First-principles data

| Compound | Space group | Case | Theory | Remark | Result | lab value |
|---|---|---|---|---|---|---|
| AlTa6Ti8 | R-3 | (10-11) face, 11.8 Å film | r2SCAN meta-GGA | - | work function 3.52 eV | - |
| SrCuMnSe3 | P21/m | (010) surface, 7.8 Å film | SevenNet-l3i5 (machine-learned potential) | - | surface energy 0.33 J/m² | - |
| C3Hf3N4Ti4 | I4mm | O_N defect (site 2 of 4), 25% O | PBEsol+DMFT | - | largest lasting moment of a d shell in the paramagnet 0.130 μB; largest instantaneous moment of a d shell 1.503 μB | - |
| Pd3NiSb8 | R-3 | neutral C interstitial, 24-atom cell | r2SCAN meta-GGA | - | density of states within about 0.4 eV of the Fermi level 0.366 states/eV per atom | - |
| LaZnGa3 | I4mm | - | r²SCAN+SOC | - | density of states within about 0.4 eV of the Fermi level 0.245 states/eV per atom | - |
| CsF3Ni | R3m | - | AM05 | - | largest spin moment on one atom 1.629 μB | CsF3Ni (P63/mmc): ordered moment 2.26 μB (for Ni, neutron diffraction) |
| Sr2SbBr | I41/amd | (001) surface, 10.0 Å film | r2SCAN meta-GGA | - | surface energy 0.34 J/m² | - |
| AuIn3Sr2 | Cm | (010) face, 7.3 Å film | r2SCAN meta-GGA | - | work function 3.56 eV | - |
| Al2NP | R3m | Sn_P defect, 1 in 7 | rVV10 | doubtful: the moment doesn't fit the electron count, so bands are partly filled on this k-mesh | net spin moment of the cell 0.862 μB; largest spin moment on one atom 0.035 μB | - |
| AuF2 | Cmce | sheet, 4 layers | PBEsol+D3 | - | calculated band gap 0.00 eV | - |
| Sn5Ge4Si | Cm | neutral Si-on-Sn antisite (site 4 of 5), 30-atom cell | HSE06 hybrid DFT | - | density of states within about 0.4 eV of the Fermi level 0.033 states/eV per atom | - |
| Ag3AsO4 | R3c | - | r2SCAN meta-GGA | - | volume 14.5 Å³ per atom | Ag3AsO4 (P-43n): volume 14.31 Å³/atom (diffraction) |
| Al2Ga3NP4 | C2 | - | HSE06 hybrid DFT | - | calculated band gap 2.26 eV | - |
| InAl4N2P3 | R3m | - | HISS | - | calculated widest gap near the Fermi level 1.140 eV; calculated gap between filled and empty levels 1.140 eV | - |
| Ca6SnZn5 | Immm | - | DFT (PBEsol) | - | lowest optical phonon at the zone centre (negative if imaginary) 46.36 cm⁻¹ | - |
| BiO6Pb2Ru | - | (001) film, about 8 Å thick (on the ordered crystal's own axes), with Ba for the outermost Pb | DFT (PBEsol) | - | mean distance to the nearest neighbour 2.064 Å; height between the outermost atoms 7.757 Å; distance from a replaced site to the nearest atom of the rest of the film 2.455 Å | - |
| 211 MAX phase AlCNb2 | - | Fe_Nb defect, 1 in 16 | DFT (PBEsol) | - | density of states within about 0.4 eV of the Fermi level 0.417 states/eV per atom; spin polarisation near the Fermi level -1.35 %; net spin moment of the cell 1.503 μB; largest spin moment on one atom 1.414 μB | - |
| Co2GeMg2 | P4/mbm | - | r²SCAN+rVV10 | - | density of states within about 0.4 eV of the Fermi level 0.552 states/eV per atom; spin polarisation near the Fermi level 0.07 %; largest spin moment on one atom 0.578 μB | - |
| Li5PS | P4/mmm | As substituting for P, 1 in 8 | HSE06 hybrid DFT | - | calculated widest gap near the Fermi level 2.084 eV; calculated gap between filled and empty levels 2.084 eV | - |
| GeI2 | P-3m1 | sheet, 4 layers | HSE12s | - | ionization energy 6.23 eV | - |
| ordered AlP0.125As0.875 | R3 | Si_P defect, 1 in 4 | DFT-LDA | doubtful | net spin moment of the cell 0.000 μB; largest spin moment on one atom 0.000 μB | - |
| HfZn8 | I4/mmm | - | r2SCAN meta-GGA | - | volume 15.0 Å³ per atom | - |
| epsilon-MoO3 | - | Pt_Mo defect, 25% Pt | rVV10 | doubtful: the moment doesn't fit the electron count, so bands are partly filled on this k-mesh | net spin moment of the cell 1.68 μB; largest spin moment on one atom 0.833 μB | - |
| Ge3SiSn3 | Cm | V_Si^{0} defect (next to 1 Ge, 1 Si and 2 Sn), 42-atom cell | r2SCAN meta-GGA | - | largest shift of a host atom 2.020 Å | - |
| IrPtRh2 | R-3m | - | r²SCAN+SOC | doubtful: it includes the strain energy of another functional's geometry | formation energy -0.03 eV per atom | - |
| Y5AgZn2 | Fmmm | Cd substituting for Zn, 1 in 8 | DFT (PBEsol) | - | density of states within about 0.4 eV of the Fermi level 1.153 states/eV per atom | - |
| ordered Ga0.4Al0.6Sb | I-4m2 | (100) face, 6.5 Å film | HSE06 hybrid DFT | - | calculated band gap 0.53 eV | - |
| Cu3GaTi2 | P2/m | - | r2SCAN meta-GGA | - | lattice constant a 3.929 Å; lattice constant b 3.654 Å; lattice constant c 6.136 Å; density 7.086 g/cm³; mean distance to the nearest neighbour 2.654 Å; mean distance from Ti to its 12 nearest neighbours 2.705 Å | - |
| ordered Zr1.5Ti0.5TaGe2 | Amm2 | - | r2SCAN meta-GGA | - | density 9.074 g/cm³; mean distance to the nearest neighbour 2.631 Å; lattice constant a 3.716 Å; lattice constant b 9.847 Å; lattice constant c 9.743 Å; mean distance from Ti to its 6 nearest neighbours 2.716 Å | - |
| Co4Ge2Hf2Si2Ta | Imm2 | - | r²SCAN+rVV10 | - | calculated band gap 0.00 eV | - |
| NbW2 | P21/m | - | r2SCAN meta-GGA | - | bulk modulus 267 GPa | - |
| F6HfK2 | P-62m | - | DFT (PBEsol) | - | elastic constant C44 18.11 GPa; Poisson's ratio (Hill average) 0.302; longitudinal speed of sound in a polycrystal 4.260 km/s; transverse speed of sound in a polycrystal 2.270 km/s; elastic Debye temperature 316.4 K | - |